Computed values

r2SCAN predicts that GeTi3O8 in P312, trigonal (uniaxial strain ∥ [0001]: -4.5%, transverse dimensions constant) (remark: doubtful) has a hole mass (harmonic mean over directions) of 2.624 m_e.
PBE gives Ag4HfS4 in I-42m, tetragonal a hole mass (harmonic mean over directions) of 2.018 m_e.
GFN1-xTB (tight binding) gives W4S5Se3 in P3m1 (remark: doubtful) a hole mass (harmonic mean over directions) of 1.272 m_e.
PBE predicts that MgZn2O3 in Imm2, orthorhombic (uniaxially strained by -1% along [010]) (remark: doubtful) has a hole mass (harmonic mean over directions) of 0.654 m_e.
GLLB-SC predicts that Mg2ZnO3 in P-3m1, trigonal (uniaxially strained by +0.8% along [1-100]) has a hole mass (harmonic mean over directions) of 1.301 m_e.
PBE gives MgZn3O4 in Pmm2, orthorhombic (ε_biax = -0.75% in the (001) plane) (remark: doubtful) a hole mass (harmonic mean over directions) of 0.598 m_e.
AM05 gives Si2CO6 in C222 (at 7.5 GPa) a hole mass (harmonic mean over directions) of 2.086 m_e.
GFN1-xTB (tight binding) gives B2NP in Pmm2, orthorhombic (at 1.5 GPa) (remark: doubtful) a hole mass (harmonic mean over directions) of 0.500 m_e.
rev-vdW-DF2 gives GaInBN3 in Cmcm, orthorhombic a hole mass (harmonic mean over directions) of 0.378 m_e.
GLLB-SC predicts that Pb2SnSe2Te in I4mm, tetragonal has a hole mass (harmonic mean over directions) of 0.173 m_e.
PBE predicts that PbCdS2 in P3m1, trigonal (at 1 GPa) has a hole mass (harmonic mean over directions) of 0.773 m_e.
PBEsol predicts that CaFe2TiO6 in R3 (remark: doubtful) has a hole mass (harmonic mean over directions) of 4.088 m_e.
r2SCAN+D3(BJ)-ATM gives TaNbS5 in P1 a hole mass (harmonic mean over directions) of 1.626 m_e.
PBE gives YAlN2 in P-6m2, hexagonal a hole mass (harmonic mean over directions) of 0.218 m_e.
TASK predicts that CuAu-ordered AlGaN2 in P-4m2, tetragonal has a hole mass (harmonic mean over directions) of 0.532 m_e.
PBE predicts that TlAu3S2 in C2/m, monoclinic (remark: doubtful) has a hole mass (harmonic mean over directions) of 0.844 m_e.
AM05 predicts that PbAl2TiO6 in I-42m, tetragonal (at 20 GPa) has a hole mass (harmonic mean over directions) of 0.725 m_e.
As measured, NiCl2 (R-3m) has an ordered moment of 2.11 μB (for Ni). mBJ predicts that CdCl2-type NiCl2 has a hole mass (harmonic mean over directions) of 1.469 m_e and a largest spin moment on one atom of 1.707 μB.
LDA gives InAlSb2 in P3m1, trigonal (ε_biax = -0.5% in the (0001) plane) a hole mass (harmonic mean over directions) of 0.072 m_e.
SCAN predicts that Ca2SnO4 in Pbam, orthorhombic (in the Ca2PbO4 lattice) (remark: doubtful) has a hole mass (harmonic mean over directions) of 2.062 m_e.
PBEsol gives GeSiO4 in P321, trigonal (ε_biax = -1% in the (0001) plane) a hole mass (harmonic mean over directions) of 2.170 m_e, an energy relative to the unstrained cell of 0.785 meV/atom and a mean in-plane stress, positive in tension of -0.654 GPa.
rVV10 predicts that MgSnS2 in P4/nmm, tetragonal (at 4 GPa) has a hole mass (harmonic mean over directions) of 0.770 m_e.
vdW-DF-C09 gives monoclinic K2SnBr6 (ε_biax = -0.5% in the (001) plane) (remark: doubtful) a hole mass (harmonic mean over directions) of 3.944 m_e.
PBE gives Ruddlesden-Popper Sr2SnO4 in I4/mmm (+1.2% biaxial strain in the (100) plane) a hole mass (harmonic mean over directions) of 1.422 m_e, an energy relative to the unstrained cell of 3.225 meV/atom and a mean in-plane stress, positive in tension of 2.696 GPa.
LDA predicts that Mg2TiGeO6 in R3, rhombohedral (remark: doubtful: the differences between the cells may be largely numerical noise or rounding) has a hole mass (harmonic mean over directions) of 1.557 m_e.
In experiments on TiO2 (anatase, I41/amd), the hole mass is 0.8 m_e. PW91 gives TiO2-II in Pbcn a hole mass (harmonic mean over directions) of 1.528 m_e.
PBE gives Pb2ZrSnO6 in Pmm2, orthorhombic a hole mass (harmonic mean over directions) of 0.648 m_e.
GLLB-SC predicts that a two-dimensional crystal of GeBi2Te4 (uniaxial strain of -1% parallel to the shortest primitive vector) (remark: doubtful) has a hole mass (harmonic mean over directions) of 0.467 m_e.
LDA+U gives TaSbO5 in I4mm, tetragonal (remark: doubtful) a hole mass (harmonic mean over directions) of 1.465 m_e.
optB88-vdW predicts that WMoTe4 in P-6m2 (+0.5% biaxial strain in the (0001) plane) has a hole mass (harmonic mean over directions) of 1.263 m_e, an energy relative to the unstrained cell of 0.623 meV/atom and a mean in-plane stress, positive in tension of 0.716 GPa.
PBE gives Zr3Ge3N8 in R3, rhombohedral (remark: doubtful) a hole mass (harmonic mean over directions) of 2.821 m_e.
Experiment gives Cu2S (γ) a hole mass of 1.7 m_e (300 K). r2SCAN gives Cu2S in Pn-3m, cubic a hole mass (harmonic mean over directions) of 0.564 m_e.